Simulation summary

Q: What does GGA-PBEsol give for CaYAuAg (space group F4̄3m)?
A: The calculated band gap is 0.00 eV.

Q: What does SOGGA give for Ni substituting for Ir (8-fold site) in Hf4Ir3Cu (space group I4/mmm) (1 in 12)?
A: The density of states within about 0.4 eV of the Fermi level is 0.647 states/eV per atom.

Q: What does HSE06+D3(BJ) give for Hf2TaS4Se2 (space group C2/m) (remark: doubtful: it includes the strain energy of another functional's geometry)?
A: The formation energy is -1.49 eV/atom.

Task: estimate the GGA-PBEsol result for substitutional gallium on the tin site (Ga_Sn) in SnSi₅C₆ (space group Pmm2) (1 in 6).
Answer: calculated widest gap near the Fermi level 0.710 eV and calculated gap between filled and empty levels 0.000 eV

Task: estimate the HSE result for a (110)-oriented surface of TaAu₅ (space group P4/mmm) (6.2 Å film).
Answer: work function 4.61 eV

Task: estimate the GGA-PBEsol result for a (110)-cut slab of LuCd (about 13 Å thick).
Answer: density of states within about 0.2 eV of the Fermi level 0.902 states/eV per atom

Task: estimate the r²SCAN result for a neutral barium vacancy defect (Vac_Ba) (4-fold site) in Ba₅SbP₂ (space group Fmmm) (32-atom cell).
Answer: mean outward shift of the defect site's first shell of neighbours 0.155 Å and largest shift of a host atom 0.264 Å

Task: estimate the r²SCAN+rVV10 result for substitutional germanium on the tungsten site (Ge_W) in wolframite-type zinc tungstate (1 in 4).
Answer: net spin moment of the cell 2 μB and largest spin moment on one atom 0.737 μB

Task: estimate the r²SCAN+D3(BJ) result for gallium(II) sulfide (space group C2/m).
Answer: volume 21.5 Å³/atom
Measurements on GaS (P63/mmc) find a volume of 21.57 Å³/atom (diffraction).

Task: estimate the r²SCAN+D4 result for the (010) surface of CdHg3ZnSe5 (space group Imm2) (8.5 Å film) (remark: doubtful: it includes the strain energy of another functional's geometry).
Answer: surface energy 0.33 J/m2

Task: estimate the HSE result for a neutral molybdenum-on-niobium antisite (Mo_Nb) (site 2 of 4) in Nb₇Mo (space group P4/mmm) (32-atom cell).
Answer: density of states within about 0.4 eV of the Fermi level 1.038 states/eV per atom

Task: estimate the vdW-DF3-opt1 result for a (112̄0)-oriented surface of Ta₂AlC MAX phase (space group P6₃/mmc) (7.7 Å film) (remark: doubtful: it includes the strain energy of another functional's geometry).
Answer: surface energy 3.14 J/m2